Simulation summary

| crystal | symmetry | case | theory | result | expt. |
|---|---|---|---|---|---|
| In2AlN3 | P3m1 | at 10 GPa | PET-OMAD-S (machine-learned potential) | isotropic average of the lattice thermal conductivity tensor at room temperature 55.53 W/mK; κ$_{lat}$ ⊥ c at room temperature 65.08 W/mK; c-axis lattice thermal conductivity at room temperature 36.45 W/mK; lattice thermal conductivity (κ$_{xx}$ + κ$_{yy}$ + κ$_{zz}$)/3 at room temperature with one isotope per element 55.86 W/mK | - |
| fluorite-type SrCl2 | Fm-3m | - | r2SCAN | isotropic average of the lattice thermal conductivity tensor at room temperature 2.912 W/mK; lattice thermal conductivity (κ$_{xx}$ + κ$_{yy}$ + κ$_{zz}$)/3 at room temperature with one isotope per element 2.935 W/mK | thermal conductivity 2.3 W/(m K) (300 K) |